When a beryllium-for-silicon substitution in Hf3Si2 (#127) (substituted fraction x = 1/12) is calculated with r²SCAN, the cell length a is 7.010 Å, the c-axis length is 3.626 Å, the ⟨d⟩ from the doped site to its 9 NNs is 2.703 Å and the relative change in volume per atom is -0.668 %. We ran r²SCAN on a tungsten-for-zirconium substitution in MAX-phase InZr2N (substituted fraction x = 1/16) and found that its cell length a is 3.266 Å, its c-axis length is 14.90 Å, its ⟨d⟩ from the doped site to its 3 NNs is 2.217 Å and its relative change in volume per atom is -1.580 %. When SnGe6Si (I-4) is calculated with HSE06, the cell length a is 5.756 Å, the c-axis length is 11.51 Å, the theoretical density is 5.073 g/cm3, the average nearest-neighbor distance is 2.461 Å and the average nearest-neighbor distance around Ge (CN = 4) is 2.486 Å. We ran HSE06+D3 on MoW2S4Te2 (#8) and found that its cell length a is 16.82 Å, its b is 3.256 Å, its c-axis length is 6.853 Å, its theoretical density is 7.770 g/cm3, its average nearest-neighbor distance is 2.455 Å and its interaxial angle β in the conventional cell is 105.4 °. When Cr6NbGe6 (#191) is calculated with r²SCAN, the cell length a is 4.967 Å, the c-axis length is 8.235 Å, the theoretical density is 7.934 g/cm3, the average nearest-neighbor distance is 2.531 Å and the average nearest-neighbor distance around Ge (CN = 6) is 2.536 Å. We ran HSE06+D3 on GaAlSe3 (Cmc21) and found that its cell length a is 3.775 Å, its b is 19.73 Å, its c-axis length is 6.170 Å, its theoretical density is 4.824 g/cm3, its average nearest-neighbor distance is 2.409 Å and its average nearest-neighbor distance around Al (CN = 6) is 2.574 Å. We ran r2SCAN+rVV10 on a zinc-for-niobium substitution in 1T-NbSe2 (#164) (substituted fraction x = 1/9) and found that its cell length a is 3.530 Å, its c-axis length is 6.213 Å, its ⟨d⟩ from the doped site to its 6 NNs is 2.619 Å and its relative change in volume per atom is 1.273 %. When CaWF6 (Fm-3m) is calculated with r²SCAN, the cell length a is 8.436 Å, the theoretical density is 3.738 g/cm3, the average nearest-neighbor distance is 2.005 Å and the minimum distance between any two atoms is 1.971 Å. When an antimony-for-zinc substitution in ZnBeS2 (#33) (substituted fraction x = 1/8) is calculated with r²SCAN, the cell length a is 6.283 Å, the b is 7.365 Å, the c-axis length is 6.018 Å, the ⟨d⟩ from the doped site to its 4 NNs is 2.721 Å and the relative change in volume per atom is 3.469 %. When a cobalt-for-iron substitution in cubic perovskite FeBaO3 (substituted fraction x = 1/7) is calculated with r²SCAN, the cell length a is 3.950 Å, the ⟨d⟩ from the doped site to its 6 NNs is 2.023 Å and the relative change in volume per atom is 0.809 %. When Ta substituting for Mo in HfMoSi (P31m) (1 in 9) is calculated with r²SCAN, the cell length a is 7.026 Å, the c-axis length is 3.481 Å, the ⟨d⟩ from the doped site to its 4 NNs is 2.614 Å and the relative change in volume per atom is 0.801 %. When LaSeF (#194) is calculated with r²SCAN, the cell length a is 4.219 Å, the c-axis length is 8.239 Å, the theoretical density is 6.195 g/cm3, the average nearest-neighbor distance is 2.687 Å and the minimum distance between any two atoms is 2.436 Å. Measurements on it find a = 4.217, c = 8.188 Å. When a lutetium-for-cadmium substitution in ilmenite SnCdO3 (#148) (substituted fraction x = 1/8) is calculated with r²SCAN, the cell length a is 5.496 Å, the c-axis length is 15.04 Å, the ⟨d⟩ from the doped site to its 6 NNs is 2.261 Å and the relative change in volume per atom is 0.887 %. When AuPdSc2 (#123) is calculated with r²SCAN, the cell length a is 3.344 Å and the c-axis length is 6.666 Å. We ran r²SCAN on Cd3MgSe2Te2 (#38) and found that its cell length a is 4.477 Å, its b is 8.936 Å and its c-axis length is 12.56 Å. When InCo8Zr3 (#156) is calculated with PBEsol, the cell length a is 4.808 Å and the c-axis length is 7.890 Å. When Al2HfMg (#123) is calculated with r²SCAN, the cell length a is 4.194 Å and the c-axis length is 4.075 Å. When a tungsten-for-silver substitution in chalcopyrite AlAgTe2 (substituted fraction x = 1/8) is calculated with r²SCAN, the cell length a is 6.354 Å, the c-axis length is 12.14 Å and the relative change in volume per atom is -0.284 %. We ran r²SCAN on BiAlLa6 (#123) and found that its cell length a is 5.017 Å and its c-axis length is 10.14 Å. When LuGaB2O5N (P1) (middle pair) is calculated with HSE06, the cell length a is 4.767 Å, the b is 4.744 Å, the c-axis length is 10.68 Å and the minimum distance between the two nitrogen atoms is 2.947 Å. We ran r²SCAN on an antimony-for-selenium substitution (next to 1 Mg and 3 Zn) in ZnMgSe2 (#156) (substituted fraction x = 1/18) and found that its cell length a is 4.108 Å, its c-axis length is 6.790 Å, its ⟨d⟩ from the doped site to its 4 NNs is 2.662 Å and its relative change in volume per atom is 1.390 %. We ran r²SCAN on a silicon-for-boron substitution (site 3 of 3) in AlBAs2 (#8) (substituted fraction x = 1/8) and found that its cell length a is 13.09 Å, its b is 7.536 Å, its c-axis length is 6.420 Å, its ⟨d⟩ from the doped site to its 4 NNs is 2.381 Å and its relative change in volume per atom is 2.463 %. When VScO4 (#63) is calculated with r²SCAN, the cell length a is 5.682 Å, the b is 8.431 Å and the c-axis length is 6.518 Å. We ran r²SCAN on BiCuAu5 (#123) and found that its cell length a is 3.969 Å and its c-axis length is 8.697 Å. We ran PBEsol on KNp2Se6 (Immm) and found that its cell length a is 4.010 Å, its b is 5.404 Å and its c-axis length is 21.40 Å. In experiments on it, a = 4.038, b = 5.525, c = 21.558 Å (296 K, diffraction, on the paper's own axes). When a phosphorus-for-antimony substitution (6-fold site) in Pd6YSb4 (#187) (substituted fraction x = 1/12) is calculated with r²SCAN, the cell length a is 7.660 Å, the c-axis length is 4.141 Å, the ⟨d⟩ from the doped site to its 6 NNs is 2.561 Å and the relative change in volume per atom is -1.401 %. We ran r²SCAN on H substituting for O (3-fold site) in hexagonal InGaO3 (P63/mmc) (1 in 18) and found that its cell length a is 3.351 Å, its c-axis length is 12.04 Å, its ⟨d⟩ from the doped site to its 3 NNs is 1.973 Å and its relative change in volume per atom is 1.092 %. We ran r²SCAN on Fe substituting for Rh in TaRhCu4 (F-43m) (1 in 4) and found that its cell length a is 6.708 Å, its ⟨d⟩ from the doped site to its 16 NNs is 2.807 Å and its relative change in volume per atom is 0.041 %. We ran r²SCAN on MoNa2F6 (#162) and found that its cell length a is 5.423 Å, its c-axis length is 4.683 Å, its theoretical density is 3.563 g/cm3, its average nearest-neighbor distance is 2.036 Å and its ⟨d_NN⟩ for F is 1.971 Å. We ran r²SCAN on Ti3HfGe2Si6 (#5) and found that its cell length a is 4.913 Å, its b is 8.433 Å and its c-axis length is 8.667 Å. When In3P2As (#25) is calculated with r²SCAN, the cell length a is 4.224 Å, the b is 12.68 Å, the c-axis length is 5.965 Å, the theoretical density is 5.004 g/cm3, the average nearest-neighbor distance is 2.573 Å and the average nearest-neighbor distance around As (CN = 4) is 2.626 Å. We ran PBEsol on Heusler TiCo2Sn (Fm-3m) and found that its cell length a is 6.004 Å. Measurements on it find a = 6.077 Å.